Simulation summary

Formula	Symmetry	System	experiment	Method	Remark	Calculated band gap [eV]
Ti-Nb-W-Al compound TiNb₃W₃Al	R3, rhombohedral	-0.75% uniaxial deformation along [112̄0]	-	PBEsol+DMFT	-	0.00
ordered In₀.₇₅Al₀.₂₅P₀.₅Sb₀.₅	Amm2, orthorhombic	-	-	r2SCAN	-	0.38
NbSbTe	P4/nmm, tetragonal	-	-	PBEsol+DMFT	-	0.00
zinc-blende Si₀.₅Ge₀.₅	-	-1.2% uniaxial deformation along [001]	Si0.5Ge0.5 (alloy, amorphous): optical gap 1.45 eV (film, hydrogenated a-Si,Ge:H, about 50 at.% Ge, glow discharge, Tauc plot)	PBEsol0	-	1.48
silver copper selenide Ag₃CuSe₂	R32, rhombohedral	-1% biaxial strain parallel to (112̄0)	-	HSE06	-	0.48
Co-Ni compound Co₃Ni₅	P4/mmm, tetragonal	in the Co₃Cu₅ lattice	-	HSE12s	-	0.00
lithium manganese oxide Li₁₄Mn₂O₉	P3̄, trigonal	-	-	HISS	-	4.94
manganese gallium germanide Mn₅Ga₂Ge	I4̄m2, tetragonal	+2% biaxial strain in (001), no Poisson relaxation	-	PBEsol+DMFT	not the ground state	0.00
Sn₃Br₂I₄	P3̄m1, trigonal	under 2 GPa pressure	-	GW (G0W0 from r2SCAN)	-	2.39
molybdenum zirconium tungsten carbide MoZrW₂C₄	P2/m, monoclinic	-	-	PBEsol	-	0.00
barium gold hafnium sulfide BaAu₂HfS₄	I222, orthorhombic	-	-	PBEsol	-	0.93
W2CoPt2Ni	P4mm	on the lattice of Fe2CoPt2Ni	-	r2SCAN	-	0.00
barium calcium silver oxide BaCa₂Ag₃O₆	C2/m, monoclinic	in the BaSr₂Ag₃O₆ lattice	-	optB88-vdW	-	0.00
MnFeRhGe	F-43m	-2.4% biaxial strain in the (111) plane, other dimensions held	-	HSE06	-	0.00
Co-Ni-Sn compound CoNiSn₆	R3̄, rhombohedral	-	-	r2SCAN	-	0.00
titanium ditelluride (TiTe₂)	P6₃/mmc, hexagonal	-	TiTe2 (P-3m1): band gap 0 eV (metallic, no gap)	r2SCAN+D3(BJ)+SOC	-	0.00
C₄Se₆	P2₁/c, monoclinic	under 2 GPa pressure	-	HSE06+D3(BJ)	-	1.70
SnPSe	Pnna, orthorhombic	-3% biaxial strain in (001), no Poisson relaxation	-	N12-SX	-	2.01
C₁₂H₄F₄Cl₂Se₂	P1̄, triclinic	-1.5% uniaxial deformation along [010]	-	r2SCAN+D3(BJ)	-	1.84
cesium rubidium bismuth fluoride Cs₂RbBiF₆	Fm3̄m, cubic	-	-	BLYP	-	4.82
TaSe5	Cmcm	at 3 GPa	-	HSE06+D3(BJ)	-	0.00
Ga2Al4P3Sb3	P-4m2	-	-	HSE06	-	1.13
Hf₅TaSiC₃	P3m1, trigonal	-	-	HSE06	-	0.00
Zr-Co compound Zr₅Co	Cmmm, orthorhombic	-	-	HSE12	-	0.00
C₉H₁₀N₂	P2₁, monoclinic	-	-	HISS	-	5.40
Mn-Fe-Co-Cu compound MnFeCo₂₀Cu₂	Amm2, orthorhombic	-	-	HSE06	-	0.00
C₈H₈N₂O₂	C2/c, monoclinic	under 1.5 GPa pressure	-	HISS	-	3.76
Hf-Cr-Ru-Al compound HfCrRuAl	F4̄3m, cubic	parallel spins	-	HSE06	-	0.66
cobalt palladium platinum selenide CoPd₂PtSe₆	R3̄, rhombohedral	-	-	HISS	-	0.00
titanium molybdenum tantalum selenide TiMoTaSe₆	P3m1, trigonal	-	-	HSE06	-	0.00
potassium tantalum oxide (KTaO₃)	Pm3̄m, cubic	+2% biaxial strain in (110), no Poisson relaxation	KTaO3 (Pm-3m): band gap 3.6 eV (n-type)	DD-PBE0	-	3.47
La2Zr2O7	Fd-3m	+2.4% biaxial strain in the (111) plane, other dimensions held	-	r2SCAN+SOC	-	4.52